{"compound": "Na3LiSe2", "space_group": "P-4m2", "method": "MACE-MPA-0 (machine-learned potential)", "average volume per atom [Å³/atom]": 25.0}
{"compound": "B2NP", "space_group": "P-4m2", "method": "PET-OMat-S (machine-learned potential)", "average volume per atom [Å³/atom]": 8.8}
{"compound": "ε1-tricopper germanide", "space_group": "Pmmn", "system": "-0.75% (001) biaxial strain", "method": "PET-OMat-S (machine-learned potential)", "average volume per atom [Å³/atom]": 12.6}
{"compound": "MgGe3S2Se2", "space_group": "R-3m", "method": "SOGGA", "average volume per atom [Å³/atom]": 19.7}
{"compound": "Al3InAsSb3", "space_group": "Cm", "method": "DFT (PBEsol)", "average volume per atom [Å³/atom]": 28.7}
{"compound": "Al2Ga2S5Se", "space_group": "C2", "method": "SevenNet-l3i5 (machine-learned potential)", "average volume per atom [Å³/atom]": 18.7}
{"compound": "Y6C3Se2S", "space_group": "C2/m", "system": "+1% (001) biaxial strain", "method": "DFT (PBEsol)", "average volume per atom [Å³/atom]": 19.4}
{"compound": "CaMg2Bi2", "space_group": "P-3m1", "system": "+0.75% (0001) biaxial strain", "method": "DFT-LDA", "average volume per atom [Å³/atom]": 28.9, "experiment": "unstrained CaMg2Bi2 (P-3m1): volume = 29.76 Å³/atom (diffraction)"}
{"compound": "MoSi5C6", "space_group": "P3m1", "method": "DFT (PBEsol)", "average volume per atom [Å³/atom]": 10.7}
{"compound": "SiP", "space_group": "P63mc", "method": "rev-vdW-DF2", "average volume per atom [Å³/atom]": 18.2, "experiment": "SiP (Cmc21): volume = 20.64 Å³/atom (293 K, diffraction)"}
{"compound": "Ti2Ge5C7", "space_group": "R3m", "system": "-2.4% (0001) biaxial strain", "method": "r2SCAN meta-GGA", "average volume per atom [Å³/atom]": 11.8}
{"compound": "La3PSe2", "space_group": "C2/m", "method": "DFT (PBEsol)", "average volume per atom [Å³/atom]": 27.1}
{"compound": "Nb8Au", "space_group": "I4/mmm", "method": "HSE06 hybrid DFT", "average volume per atom [Å³/atom]": 17.8}
{"compound": "LiAg4F5", "space_group": "I4/m", "method": "r2SCANh", "average volume per atom [Å³/atom]": 12.9}
{"compound": "tungsten diarsenide", "space_group": "P-6m2", "method": "HSE06 hybrid DFT", "average volume per atom [Å³/atom]": 18.8}
{"compound": "La2AuAg3", "space_group": "Pmm2", "method": "HSE03", "average volume per atom [Å³/atom]": 25.1}
{"compound": "Y2ZnAl6", "space_group": "C2/m", "method": "DFT-LDA", "average volume per atom [Å³/atom]": 18.2}
{"compound": "Cu2VTeS3", "space_group": "Cm", "system": "+0.75% (001) biaxial strain", "method": "rVV10", "average volume per atom [Å³/atom]": 22.9}
{"compound": "wurtzite-kesterite Ag2ZnSiS4", "method": "DFT-LDA", "average volume per atom [Å³/atom]": 19.9}
{"compound": "YAlWO6", "space_group": "P312", "method": "PET-MAD-S 1.6 (machine-learned potential)", "average volume per atom [Å³/atom]": 11.7}
{"compound": "Zr2Ag3", "space_group": "P4/nmm", "system": "+1% biaxial strain in the (100) plane", "method": "DFT (PBEsol)", "average volume per atom [Å³/atom]": 18.8}
{"compound": "CdGa2Te2Se2", "space_group": "C2", "method": "r2SCAN meta-GGA", "average volume per atom [Å³/atom]": 29.4}
{"compound": "RuCuAl6", "space_group": "Fm-3m", "method": "PET-OMAD-S (machine-learned potential)", "average volume per atom [Å³/atom]": 14.2}
{"compound": "Al3GaO4", "space_group": "P1", "method": "SCAN+rVV10", "average volume per atom [Å³/atom]": 14.7}
{"compound": "CsZnP", "space_group": "P63/mmc", "method": "TM", "average volume per atom [Å³/atom]": 27.4}
{"compound": "K3AuSe2", "space_group": "R-3c", "method": "PBEsol+D3(BJ)", "average volume per atom [Å³/atom]": 31.9, "experiment": "volume = 34.49 Å³/atom (diffraction)"}
{"compound": "Ti3GaB", "space_group": "Pm-3m", "method": "LAK", "average volume per atom [Å³/atom]": 15.6}
{"compound": "Ta2RuNi", "space_group": "P4/mmm", "method": "DFT-LDA", "average volume per atom [Å³/atom]": 14.4}
{"compound": "Zn2SnPbSb4", "space_group": "I-4", "system": "at a pressure of 6 GPa", "method": "PET-OMat-S (machine-learned potential)", "average volume per atom [Å³/atom]": 29.8}
{"compound": "Cs2AuF", "space_group": "R-3m", "method": "HSE06 hybrid DFT", "average volume per atom [Å³/atom]": 37.4}
{"compound": "monoclinic gallium sesquioxide", "system": "uniaxially strained by -1% along [010]", "method": "DFT (PBEsol)", "average volume per atom [Å³/atom]": 10.5, "experiment": "unstrained Ga2O3 (C2/m): volume = 10.44 Å³/atom (273 K, diffraction)"}
{"compound": "In2Ga2S2TeSe", "space_group": "Pm", "method": "DFT (PBEsol)", "average volume per atom [Å³/atom]": 24.3}